r²SCAN run on Mg₂Cu₂BeSi (Ama2) finished: ρ = 4.39 g/cm3, cohesive energy = 3.45 eV atom⁻¹, D(E_F) = 0.134 per eV per atom
r²SCAN+rVV10 run on Cs₂KYBr₆ (P4₂/m) finished: volume = 35.8 A^3/atom
rev-vdW-DF2 run on cubic cuprous telluride finished: formation energy = 0.14 eV atom⁻¹ [lab value: Cu2Te (phase not stated): formation enthalpy -41.8 kJ/mol, or -0.144 eV/atom (298.15 K)]
DD-RSH-CAM with spin-orbit coupling run on orthorhombic lithium indium sulfide finished: theoretical band gap = 4.09 eV [lab value: band gap 3.57 eV (orthorhombic wurtzite-type (beta-NaFeO2 type), single crystal, 300 K, optical absorption edge)]
HSE run on RbIn(SeO4)2 (R-3) finished: total magnetic moment per atom = 0.00 μB per atom
r²SCAN run on Sr₂As₂O₃Se₂ (C2/c) finished: total magnetic moment per atom = 0.00 μB per atom
r²SCAN run on SrLu₂BeO₅ (I4/mcm), no spin finished: volume = 11.2 A^3/atom
GGA-PBE run on ZnHf(BO₃)₂ (R3) finished: total magnetic moment per atom = 0.00 μB per atom
r²SCAN run on SrHg2Bi (Cmcm) finished: ρ = 9.90 g/cm3, cohesive energy = 1.75 eV atom⁻¹, D(E_F) = 0.35 per eV per atom
r²SCAN+rVV10 run on CsRb₃HgAs₂ (P3̄m1) finished: ρ = 4.05 g/cm3, energy relative to the most stable decomposition products = 46 meV atom⁻¹, cohesive energy = 1.95 eV atom⁻¹
r²SCAN run on BeWO4 (P3121) finished: total magnetic moment per atom = 0.00 μB per atom
r²SCAN+rVV10 run on SrPbHf2O6 (R3) finished: volume = 13.7 A^3/atom
HSE run on orthorhombic tin(II) selenide (Pnma) finished: theoretical lowest direct bandgap = 1.02 eV [lab value: smallest direct gap 1.07 eV (orthorhombic (GeS-type, Pnma), single crystal, 20 K, photoreflectance)]
r²SCAN+rVV10 run on RbLa₂CuS₆ (Imm2) finished: ρ = 4.10 g/cm3, energy relative to the most stable decomposition products = 35 meV atom⁻¹, cohesive energy = 4.77 eV atom⁻¹
r²SCAN+U, with Eu²⁺ and U = 5 eV run on EuSO₄ (europium(II) sulfate) (I4₁/a) finished: energy position of the first unoccupied 4f state from r²SCAN+U = 13.1 eV, energy position of the topmost occupied 4f state from r²SCAN+U = 2.2 eV
HSEsol run on CsKMg₂Bi₂ (P4/nmm) finished: theoretical band gap = 1.06 eV
r²SCAN run on Cs₂PdBr₄Cl₂ (I4/mmm) finished: ρ = 4.22 g/cm3, energy relative to the most stable decomposition products = 2 meV atom⁻¹, cohesive energy = 2.76 eV atom⁻¹
HSE run on BiScCl6 (P-6) finished: theoretical lowest direct bandgap = 3.94 eV
r²SCAN+rVV10 run on Bi2O2(SeO3) (Cc) finished: energy relative to the most stable decomposition products = 26 meV atom⁻¹
r²SCAN run on Mo2MnCo2Ga (R-3m) finished: theoretical band gap = 0.00 eV
HSE run on YCuSe₂ (P3m1) finished: formation energy = -1.45 eV atom⁻¹
r²SCAN+U run on Na3W4O13 (I4/mmm), no spin finished: formation energy = -2.20 eV atom⁻¹
r²SCAN run on Cu2FeSnSe4 (I-42m) finished: formation energy = -0.36 eV atom⁻¹ [lab value: formation enthalpy -254 kJ/mol (298.15 K, calorimetry of direct synthesis from the elements)]
r²SCAN run on t-lithium iron(III) oxide (Pna2₁) finished: volume = 10.9 A^3/atom